formula	space group	case	experiment	theory	remark	result
SrCa3Ir2Ag2N2	Pmma	-	-	PET-MAD-S 1.6 (machine-learned potential)	-	bulk modulus 75 GPa
K2TeO2F4	No. 87	-	-	DFT (PBEsol)	without LO-TO splitting	highest-frequency Γ mode without LO–TO splitting 812 cm-1
RbMgInTe2	Cmme	-	-	PET-MAD-S 1.6 (machine-learned potential)	without LO-TO splitting	highest-frequency Γ mode without LO–TO splitting 332 cm-1
Ti5In3	Cmmm	-	-	optB88-vdW	doubtful: it includes the strain energy of another functional's geometry	formation energy per atom -0.07 eV/atom
Mg3ZnSe2Te2	No. 160	-	-	DFT (PBEsol)	-	formation energy per atom -0.89 eV/atom
IrTl2BiO8	No. 65	-	-	SevenNet-l3i5 (machine-learned potential)	-	cell volume per atom 14.3 Å³ per atom
hexagonal ZnS	-	initial structure: wurtzite	volume 19.81 Å³/atom (diffraction)	DFT (r2SCAN)	-	cell volume per atom 19.6 Å³ per atom
In4GaAlN6	No. 143	applied [11-20]–[1-100] shear of +1.5%	-	HSE06@PBE	-	calculated direct band gap 1.384 eV
corundum-type Mg4Ta2O9	-	+1.5% equibiaxial strain in (0001), other strain components zero	-	DFT (PBEsol)	doubtful	hole effective mass (harmonic mean over directions) 2.802 m_0
Fe3Sn	No. 194	-	ordered moment 2.27 μB (single crystal, for Fe, 2 K, SQUID saturation magnetisation per Fe)	BLYP	-	average DOS within approximately ±0.2 eV of the Fermi level 0.656 states/eV per atom; near-E_F spin polarization -11.13 %; maximum spin magnetic moment on a single atom 2.178 μ_B
Y12InSn3	No. 123	-	-	DFT (PBEsol)	-	cell volume per atom 26.9 Å³ per atom
MgCd2SSe2	Cm	-	-	DFT (r2SCAN)	-	electron effective mass m* 0.17 m_0
Ag2GeS3	No. 9	-	Ag2GeS3 (Cmc21): volume 22.06 Å³/atom (diffraction)	DFT (PBEsol)	-	cell volume per atom 21.6 Å³ per atom
Ga3Al5N7As	No. 156	-	-	PET-OMat-S (machine-learned potential)	-	formation energy per atom -0.94 eV/atom
MgAl2O4	No. 160	-2.4% strain applied along the [11-20] axis	-	DFT (r2SCAN)	-	electron effective mass m* 0.43 m_0
HfPdCuIn	F-43m	-	-	DFT (r2SCAN)	-	second-order elastic constant C44 78.35 GPa; Poisson's ratio ν_H in the Hill approximation 0.368; longitudinal sound velocity v_l (polycrystalline) 4.286 km/s; aggregate shear-wave velocity V_S 1.958 km/s; Θ_D (elastic) 256.6 K
Ga2BiSb	P-4m2	P-4m2 order with 33% unlike pairs	-	hybrid DFT (HSE06)	doubtful: it includes the strain energy of another functional's geometry	relative energy vs. the P-4m2 ordering with 17% heteroatomic pairs 0.337 meV per atom
Ca3MgO12	No. 5	-	-	r2SCAN0	-	strong-absorption onset (α = 10 μm⁻¹) 6.711 eV; reflectance R at λ = 589 nm 6.212 %; n(589 nm) 1.664; extinction coefficient at 589 nm 0.000; n(193 nm) 1.946; extinction coefficient at 193 nm 0.054
MgTi2TaO6	No. 146	-0.8% (0001) biaxial strain	-	DFT (r2SCAN)	-	perpendicular strain ε_⊥ along the (0001) normal 0.935 %
Ge2Sb4SeTe7	Pm	-	-	r2SCAN+rVV10	-	a-axis length 7.297 Å; lattice constant b 4.218 Å; lattice parameter c 14.16 Å; density 6.209 g/cm3; mean nearest-neighbour distance 2.946 Å; conventional-cell β 100.0 deg
CsInS2	No. 166	-	-	MACE-MPA-0 (machine-learned potential)	-	lowest q = 0 optical phonon frequency ν_opt (minus sign if imaginary) 54.44 cm-1
Ba3Ga2O6	No. 167	-	-	hybrid DFT (HSE06)	-	calculated direct band gap 4.316 eV
AuPO2	No. 6	-	-	B3PW91	-	calculated band gap E_g 1.33 eV
C7H6N2	No. 4	-	-	HSE06+D3	-	calculated band gap E_g 4.36 eV
WMo3	No. 11	-	-	DFT (PBEsol)	-	average DOS within approximately ±0.2 eV of the Fermi level 0.868 states/eV per atom
CaOF	No. 12	+2.4% (001) biaxial strain	-	r2SCAN+rVV10	-	calculated band gap E_g 4.17 eV
Sr4Te3	No. 166	-2.4% strain applied along the [1-100] axis	-	DFT (r2SCAN)	-	calculated band gap E_g 0.00 eV
Ba4SnGeBi4	No. 8	+2.4% (010) biaxial strain	-	DFT (r2SCAN)	-	total energy per atom referenced to zero strain 6.492 meV per atom; average in-plane stress (tensile positive) 1.162 GPa
Mo4S3SeTe4	No. 156	+3% equibiaxial strain in (0001), other strain components zero	-	r2SCAN+rVV10	-	average in-plane stress (tensile positive) 5.474 GPa
LaLuV2O8	No. 119	-2.4% equibiaxial strain in (100), other strain components zero	-	MACE-MPA-0 (machine-learned potential)	-	total energy per atom referenced to zero strain 18.84 meV per atom; average in-plane stress (tensile positive) -9.317 GPa
Bi2CN2O2	No. 164	-	-	DFT-LDA	-	bulk modulus 113 GPa
Ag2HfSO6	No. 146	-	-	DFT (r2SCAN)	-	cell volume per atom 12.3 Å³ per atom